DFT results

hexagonal GaNiAgSc (P63mc) by DFT (PBEsol) => volume per atom 16.0 Å^3/atom
tetragonal Mg3BN3 (P4/mmm), +1.5% biaxial strain in the (100) plane by DFT-LDA => volume per atom 10.6 Å^3/atom; vs measured: unstrained Mg3BN3 (P63/mmc): volume 12.46 Å³/atom (diffraction)
CdSe (P42/mnm), +4.5% biaxial strain in the (100) plane by DFT (PBEsol) => volume per atom 29.6 Å^3/atom; vs measured: unstrained CdSe (P63mc): volume 28.05 Å³/atom (diffraction)
tetragonal Eu2STe (P4/mmm), +1% uniaxial strain along [100] by SevenNet-l3i5 (machine-learned potential) => volume per atom 31.0 Å^3/atom
orthorhombic V2Ta (Cmmm) by DFT (PBEsol) => volume per atom 14.6 Å^3/atom; vs measured: V2Ta (Fd-3m): volume 15.29 Å³/atom (diffraction)
PtGe (P63/mmc) by TPSS => volume per atom 17.2 Å^3/atom; vs measured: PtGe (Pnma): volume 16.08 Å³/atom (diffraction)
tetragonal Ru2ScKO6 (P4/mmm), at 12 GPa by DFT (r2SCAN) => volume per atom 10.9 Å^3/atom
cubic SnPb7S8 (Fm-3m) by DFT (r2SCAN) => volume per atom 26.4 Å^3/atom
RhPt5 (Cmmm) by DFT (r2SCAN) => volume per atom 15.0 Å^3/atom
trigonal Sb2Au2Sn (P3m1) by PET-MAD-S 1.6 (machine-learned potential) => volume per atom 25.1 Å^3/atom
CaPdIn4 (Cmcm) by DFT (PBEsol) => volume per atom 22.9 Å^3/atom
cubic GaMnMo4Se8 (F-43m) by CHGNet 0.3.0 (machine-learned potential) => volume per atom 20.5 Å^3/atom
orthorhombic Al5Cr2V2 (Immm), -1% biaxial strain in the (001) plane by rVV10 => volume per atom 13.9 Å^3/atom
orthorhombic SnCoCuSe4 (Imma) by PET-OMAD-S (machine-learned potential) => volume per atom 20.3 Å^3/atom
monoclinic Hg2Cd5STe6 (Cm) by Stillinger-Weber (force field) => volume per atom 32.5 Å^3/atom
orthorhombic TiMoZrHfO8 (P222), +0.8% uniaxial strain along [010] by DFT (PBEsol) => volume per atom 10.5 Å^3/atom
trigonal Ti3SbO2 (P-3m1), at 6 GPa by r²SCAN+SOC => volume per atom 12.4 Å^3/atom
tetragonal Ni3Pd3GeSi5 (P4mm), -3.6% uniaxial strain along [110] by DFT (PBEsol) => volume per atom 12.7 Å^3/atom
trigonal Mo2Nb2CN3 (P3m1), -1.2% uniaxial strain along [0001] by MACE-MPA-0 (machine-learned potential) => volume per atom 10.7 Å^3/atom
cubic Zn2AgLa (Fm-3m) by DFT (PBEsol) => volume per atom 19.9 Å^3/atom
cubic NiFe7 (Fm-3m) by hybrid DFT (HSE06) (remark: not the ground state) => volume per atom 12.5 Å^3/atom
VSnNbS6 (Cm) by rev-vdW-DF2 => volume per atom 20.4 Å^3/atom
tetragonal Zr3Sr4O10 (I4/mmm), +3% uniaxial strain along [100] by rigid-ion Morse (force field) => volume per atom 15.3 Å^3/atom
rhombohedral Pd6Se (R-3m) by DFT (PBEsol) => volume per atom 15.0 Å^3/atom